Calculated properties

tetragonal YNbO4 (I41/a), +0.75% uniaxial strain along [001] by DFT-r2SCAN -> theoretical band gap 4.37 eV; vs experiment: unstrained YNbO4 (monoclinic fergusonite, C2/c): band gap = 4.55 eV (powder, UV-vis diffuse reflectance)
Y2Au2Te (#187) by HSEsol -> theoretical band gap 0.00 eV